First-principles data

Formula; Symmetry; Case; Functional; Remark; Result; expt.
NbRu2Al; P4/mmm; -; MACE-MPA-0 (machine-learned potential); -; "elastic modulus C44 107.3 GPa; Voigt-Reuss-Hill Poisson ratio ν_VRH 0.304; longitudinal wave velocity of the polycrystalline aggregate 6.846 km/s; vt (polycrystal) 3.631 km/s; elastic Debye temperature θD 490.4 K"; -
ordered MgSe0.75Te0.25; Cm; -; TASK; -; effective mass of electrons 0.30 m0; -
ordered GaSe0.5S0.5; -; neutral sulfur on the selenium site in a sheet, 32 atoms per supercell; DFT-HSE06; -; conduction band minimum below the vacuum level 3.62 eV; -
2H-tungsten telluride; -; freestanding sheet, 1 monolayer; DFT-HSE06; -; conduction band minimum below the vacuum level 3.41 eV; -
Ga2NAs; P3m1; (11-20) surface, 3.6 Å film; DFT (LDA); -; computed Eg^dir 1.986 eV; -
matlockite-type PbFBr; -; sulfur on the bromine site, substitution level 1/8; WC; -; "M_tot per cell 1 Bohr magnetons; highest spin moment of any atom 0.614 Bohr magnetons"; -
Nb6BC3; C2; neutral B-on-C antisite (next to 1 C and 8 Nb), 30-atom cell; DFT-PBEsol; -; average DOS within approximately ±0.4 eV of the Fermi level 0.390 states/eV per atom; -
Au4PbSiP4; Amm2; -; PET-OMat-S (machine-learned potential); -; highest Γ-point phonon frequency of the simulation cell 501.9 cm^-1; -
δ′-niobium mononitride; -; neutral nitrogen self-interstitial, supercell size: 36 atoms, chemical potential limit: N-rich; DFT-PBE; -; E_f 4.25 eV; -
α-aluminium fluoride; R-3c; -; DFT-PBE; -; ΔHf -3.54 eV atom⁻¹; formation enthalpy -1510.4 kJ/mol (single crystal, 298.15 K, fluorine combustion calorimetry)
Ta3Ga2(100) surface; P4/mbm; 3.4 Å slab; DFT-PBE; doubtful: it includes the strain energy of another functional's geometry; surface energy γ 2.46 J/m^2; -
magnesium tin nitride; R3m; -; DFT-r2SCAN; -; "cell parameter a 3.406 angstrom; cell length c 16.79 angstrom"; -
C40 CrSi2; P6222; (0001) surface, 8.4 Å film; AM05; doubtful: it includes the strain energy of another functional's geometry; surface energy γ 2.34 J/m^2; -
ordered Sc0.75Al0.25N(11-20) surface; R-3m; 6.2 Å slab; DFT-HSE06; -; computed Eg^dir 2.481 eV; -
ordered SnS1.5Se0.5; Cm; freestanding sheet, 1 monolayer; PBE+D3(BJ); -; computed Eg^dir 1.135 eV; -
nickeline (NiAs); P63/mmc; neutral Ni vacancy, 32-atom cell; DFT-PBE; -; average DOS within approximately ±0.4 eV of the Fermi level 0.565 states/eV per atom; -
WSSe; P-6m2; neutral tungsten on the selenium site, 24-atom supercell, referenced to the pure elements; rev-vdW-DF2; -; E_f 5.73 eV; -
WPb2(0001) surface; P6_222; 10.1 Å slab; PET-MAD-S 1.6 (machine-learned potential); -; surface energy γ 0.48 J/m^2; -
Nb3CN2; P-6m2; phosphorus on the carbon site, substitution level 1/4; DFT-r2SCAN; doubtful: it includes the strain energy of another functional's geometry; substitutional energy 0.52 eV; -
HfZrSSe3; Pm; sheet, 2 layers; DFT (LDA); doubtful; conduction band minimum below the vacuum level 5.52 eV; -
Al2AsBi(11-20) surface; P3m1; 10.7 Å slab; AM05; -; ionisation energy 4.37 eV; -
ordered NbW0.5Mo0.5S4; P-6m2; antimony on the sulfur site (site 1 of 4), substitution level 1/24; GFN1-xTB (tight binding); doubtful: it relaxed to a cell whose proportions differ from the given one's by over 8%; average DOS within approximately ±0.4 eV of the Fermi level 0.592 states/eV per atom; -
YScAl2N4; Cmmm; -; DFT-PBEsol; doubtful: it includes the strain energy of another functional's geometry; enthalpy of mixing ΔH_mix from the Cmmm end members YSc3N4 and YAl3N4 159.4 meV atom⁻¹; -
rocksalt magnesia; -; neutral vacancy on the oxygen sublattice, supercell size: 54 atoms, chemical potential limit: Mg-rich; SevenNet-0 (machine-learned potential); -; E_f 1.99 eV; -
TaWSe2Te2; P3m1; arsenic on the tellurium site (next to 3 Ta), substitution level 1/8; r2SCAN+D3(BJ); -; "cell parameter a 3.479 angstrom; cell length c 13.47 angstrom; mean distance between the dopant and its 3 nearest neighbours 2.577 angstrom; lattice volume change on a per-atom basis -1.229 %"; -
alpha-PbO2-type stannic oxide(001) surface; -; 5.3 Å slab; DFT-r2SCAN; -; ionisation energy 7.61 eV; SnO2 (P42/mnm): ionisation energy 8.6 eV
OsRu3B8; Amm2; iron on the ruthenium site (site 2 of 2), substitution level 1/9; DFT-r2SCAN; doubtful: it includes the strain energy of another functional's geometry; substitutional energy 0.78 eV; -
alpha-germanium monotelluride; R3m; -; SCAN; doubtful; "computed width of the largest electronic gap close to EF 0.748 eV; computed electronic gap between occupied and empty levels 0.748 eV"; band gap 0.6 eV (distorted rock salt)
α-cristobalite silicon dioxide(100) surface; P4_32_12; 10.2 Å slab; HSE06@PBE; -; ionisation energy 8.48 eV; SiO2 (amorphous): ionisation energy 9.4 eV
wurtzite ZnTe; P63mc; (11-20) surface, 8.5 Å film; r2SCAN+D3(BJ); -; conduction band minimum below the vacuum level 2.97 eV; ZnTe (cubic, F-43m): electron affinity 3.53 eV (298 K)
Ca2In(010) surface; Pnma; 8.0 Å slab; WC; doubtful: it includes the strain energy of another functional's geometry; surface energy γ 0.83 J/m^2; -
alpha-tin monoselenide; -; freestanding sheet, 3L; DFT-HSE06; -; conduction band minimum below the vacuum level 3.44 eV; SnSe (orthorhombic (GeS-type, Pnma)): electron affinity 4.03 eV ((100) face, photoemission plus optical absorption)